Computed values

Formula & Symmetry & System & Method & Volume per atom [Å3/atom] & expt. \\
\hline
rock-salt titanium mononitride & Fm-3m, cubic & +0.75% biaxial strain in the (110) plane & PET-OMat-S (machine-learned potential) & 9.7 & unstrained TiN (Fm-3m): volume = 9.51 Å³/atom (diffraction) \\